{"compound": "ruthenium molybdenum silicide RuMo2Si6", "space_group": "P-3m1", "system": "at 1.5 gigapascals", "method": "DFT-r2SCAN", "volume [Å³ per atom]": 15.2}
{"compound": "lithium tin nitride LiSnN", "space_group": "P63mc", "method": "DFT-PBEsol", "volume [Å³ per atom]": 14.9}
{"compound": "TiSiO4", "space_group": "P-6m2", "method": "DFT-PBEsol", "volume [Å³ per atom]": 20.6}
{"compound": "CuPt-ordered GaP0.5As0.5", "system": "ε_biax = -1% in the (0001) plane", "method": "MACE-MPA-0 (machine-learned potential)", "volume [Å³ per atom]": 21.9}
{"compound": "ZnSiN2", "space_group": "P3m1", "system": "at 6 gigapascals", "method": "DFT (LDA)", "volume [Å³ per atom]": 9.9}
{"compound": "hafnium zirconium titanium nitride HfZrTiN3", "space_group": "Imm2", "system": "ε_biax = +0.8% in the (001) plane", "method": "PET-MAD-S 1.6 (machine-learned potential)", "volume [Å³ per atom]": 11.3}
{"compound": "Nb", "method": "SCAN", "volume [Å³ per atom]": 18.1, "expt.": "volume = 18.07 Å³/atom (diffraction)"}
{"compound": "L12 GaPt3", "space_group": "Pm-3m", "method": "LAK", "volume [Å³ per atom]": 15.5, "expt.": "GaPt3 (P4/mbm): volume = 14.76 Å³/atom (diffraction)"}
{"compound": "Cr2Mo4CN", "space_group": "P-3m1", "method": "PET-OMat-S (machine-learned potential)", "volume [Å³ per atom]": 12.8}
{"compound": "GaYBN3", "space_group": "P3m1", "method": "DFT-r2SCAN", "volume [Å³ per atom]": 11.6}
{"compound": "hexagonal WO3", "space_group": "P6/mmm", "method": "PET-MAD-S 1.6 (machine-learned potential)", "volume [Å³ per atom]": 14.9, "expt.": "volume = 14.99 Å³/atom (diffraction)"}
{"compound": "ZnSnPAs", "space_group": "I212121", "system": "+2% biaxial strain in the (001) plane", "method": "PET-MAD-S 1.6 (machine-learned potential)", "volume [Å³ per atom]": 24.4}
{"compound": "NbSi6C7", "space_group": "R3m", "method": "MACE-MPA-0 (machine-learned potential)", "volume [Å³ per atom]": 11.1}
{"compound": "gamma-GaSe", "space_group": "R3m", "system": "ε_biax = -1% in the (0001) plane", "method": "r2SCAN+D3(BJ)", "volume [Å³ per atom]": 24.1, "expt.": "unstrained GaSe (P63/mmc): volume = 24.13 Å³/atom (diffraction)"}
{"compound": "Au-Cu-Sn compound Au3Cu3Sn2", "space_group": "Amm2", "system": "uniaxial [010] strain of -1.5%", "method": "PET-OMat-S (machine-learned potential)", "volume [Å³ per atom]": 17.4}
{"compound": "B4NPAs2", "space_group": "Pmm2", "system": "at 1.5 gigapascals", "method": "DFT (LDA)", "volume [Å³ per atom]": 13.9}
{"compound": "ordered Ga0.4Al0.6P0.4As0.6", "space_group": "R3m", "method": "GFN1-xTB (tight binding)", "volume [Å³ per atom]": 22.2}
{"compound": "ZnHg2S2Se", "space_group": "P3m1", "system": "uniaxial [1-100] strain of -3%", "method": "DFT-PBE", "volume [Å³ per atom]": 25.5}
{"compound": "Pt-Ag-Cu compound Pt2AgCu", "space_group": "Fm-3m", "method": "DFT-PBEsol", "volume [Å³ per atom]": 14.6}
{"compound": "ordered AlP0.75Sb0.25", "space_group": "R3m", "system": "uniaxial [0001] strain of +2%", "method": "DFT-PBE", "volume [Å³ per atom]": 23.2}
{"compound": "Na2MnCl4", "space_group": "Pbam", "system": "-1.5% uniaxial strain along [001]", "method": "SevenNet-l3i5 (machine-learned potential)", "volume [Å³ per atom]": 23.1, "expt.": "unstrained Na2MnCl4 (Pbam): volume = 22.66 Å³/atom (diffraction)"}
{"compound": "tantalum tungsten nitride Ta2W3N5", "space_group": "P-6m2", "method": "PET-OMAD-S (machine-learned potential)", "volume [Å³ per atom]": 10.3}
{"compound": "ordered K0.5Li0.5NbO3", "space_group": "R3", "method": "DFT-PBE", "volume [Å³ per atom]": 13.1}
{"compound": "Ag-Cu-Sn compound Ag3Cu3Sn2", "space_group": "R-3m", "method": "DFT-PBE", "volume [Å³ per atom]": 17.2}